First-principles data

According to PET-MAD-S 1.6 (machine-learned potential), GeLuPd in #186 has a VRH shear modulus G of 44.60 GPa, a Hill-averaged Young's modulus of 117.4 GPa, an elastic stiffness constant C11 of 196.5 GPa, an elastic stiffness constant C12 of 109.3 GPa, an elastic stiffness constant C13 of 73.35 GPa and an elastic stiffness constant C33 of 112.4 GPa.
According to RPBE, layered Li2MnO3 in C2/m (+1.5% uniaxial strain along [100]) (remark: not the ground state) has a maximum site-projected spin moment of 2.666 μ_B. Experiment gives unstrained Li2MnO3 (C2/m) an ordered moment of 2.345 μB (for Mn, 6 K, neutron powder diffraction).
According to MACE-MPA-0 (machine-learned potential), ordered Ga0.75Al0.25N in #6 (pressurized to 10 GPa) has a mean atomic volume of 11 Å^3/atom.
According to PBE+U, F2MnO3W in #63 has a mean atomic volume of 14 Å^3/atom.
At the DFT-r2SCAN level, BaO6PbZr2 in #25 ([001] axis strained uniaxially by -1.5%) shows a calculated lowest direct band-gap energy E_dir of 4.190 eV.
According to DFT-PBE, wurtzite MgTe in P63mc (+2.4% uniaxial strain along [0001], other dimensions held) has a static dielectric constant ε0 of 8. Experiment gives unstrained MgTe (β, wurtzite, P63mc) a static permittivity of 6.1.
According to DFT-PBEsol, Al2GaN4Sc in #111 (under biaxial strain of -0.8% in the (001) plane) has a mean atomic volume of 12 Å^3/atom.
At the DFT (LDA) level, CoFeNi in #44 (remark: doubtful) shows a total magnetic moment per atom of 1.3 Bohr magnetons per atom. As measured, Fe0.333Co0.333Ni0.333 (alloy, Fm-3m) has a saturation moment per atom of 1.702 μB (5 K, SQUID magnetometry).
At the DFT-PBE level, Co6Ga2Mn3Si in #164 shows a total magnetic moment per atom of 1.1 Bohr magnetons per atom.
At the DFT-r2SCAN level, ordered Mg0.5Zn0.5O in #187 shows a calculated lowest direct band-gap energy E_dir of 2.551 eV. As measured, Mg0.5Zn0.5O (alloy, P63mc) has a band gap of 4.5 eV (film).
According to rev-vdW-DF2, Sn2SiC in R3m has a mean atomic volume of 20 Å^3/atom.
At the SevenNet-0 (machine-learned potential) level, C2N5Ti7 in #12 (43% unlike-species pairs, C2/m ordering) shows a formation enthalpy of -1.6 eV atom⁻¹.
At the DFT-PBE level, Hg5SSe4 in R3m (-1% uniaxial strain along [0001]) shows a strain energy per atom of 0.496 meV/atom and a uniaxial tensile stress (negative in compression) of -0.538 GPa.
At the DFT-PBE level, ordered TiGa0.25Al0.75 in #47 (under biaxial strain of +1.5% in the (010) plane) shows an a of 2.867 Å, a lattice parameter b of 5.582 Å, a c-axis lattice parameter of 8.209 Å, a density of 4.324 g cm⁻³, an avg. NN distance rNN of 2.790 Å and a shortest Ga–neighbor distance in the first coordination shell of 2.791 Å.
According to PW91, CHfN2Ti2 in #139 has a calculated E_gap of 0.0 eV.
According to DFT-r2SCAN, AsTi in #194 (initial structure: P63/mmc) has a bulk elastic modulus of 127 GPa.